DFT results

Q: What does HSE06+D3 give for GaAlSe3 [Cmc21, orthorhombic]?
A: The calculated band gap is 2.72 eV.

Task: estimate the HSE06 hybrid DFT result for Ba3PbCu4Te8 [I4mm, tetragonal].
Answer: calculated band gap 0.00 eV

Task: estimate the r2SCAN+D3(BJ)-ATM result for the (010) surface of Ti2TaNb3 [P-1] (10.7 Å film).
Answer: calculated band gap 0.00 eV

Q: What does r2SCAN+rVV10 give for the (110) surface of HfMnIr2 [Fm-3m] (4.4 Å film)?
A: The calculated band gap is 0.00 eV.

Q: What does optB86b-vdW give for MnNiSn [F-43m, cubic]?
A: The calculated band gap is 0.00 eV.

Q: What does HSE06 hybrid DFT give for a (110)-oriented surface of Sc5RhAu4 [P4/mmm, tetragonal] (4.7 Å thick film)?
A: The calculated band gap is 0.00 eV.

Measurements on WO3 (P21/c) find a band gap of 2.7 eV.
Task: estimate the HSE06@PBE result for α-tungsten trioxide [P4/nmm, tetragonal].
Answer: calculated band gap 2.20 eV

As measured, bulk HfCuGe2 (P4/nmm) has a band gap of 0 eV (a metal, no gap).
Task: estimate the MS-B86bl result for a (101)-oriented surface of HfCuGe2 [P4/nmm, tetragonal] (6.9 Å thick film).
Answer: calculated band gap 0.00 eV

Q: What does r2SCAN+SOC give for the (110) surface of HfZrAg [I4mm] (6.8 Å film)?
A: The calculated band gap is 0.00 eV.

Q: What does HSE06 hybrid DFT give for a (100)-oriented surface of AgCuIn2S4 [I-42m, tetragonal] (8.5 Å thick film)?
A: The calculated band gap is 1.46 eV.

Q: What does HSE12s+SOC give for a 2D sheet of AgBrCl [P21/m, monoclinic] (2L)?
A: The calculated band gap is 0.00 eV.

Q: What does HSE06 hybrid DFT give for a (100)-oriented surface of Rb2MgClBr3 [Immm, orthorhombic] (10.0 Å thick film)?
A: The calculated band gap is 4.63 eV.